Simulation summary

At the r2SCAN+D3(BJ) level, monoclinic LiO (lithium peroxide) (space group C2/m) shows a calculated band gap of 3.28 eV. In the lab, LiO (P63/mmc) shows an optical gap of 3.0 eV (powder, 295 K, UV/Vis diffuse reflectance).
According to B3PW91, monoclinic Ge1 Pd1 S3 (space group C2/m) has a calculated band gap of 2.55 eV.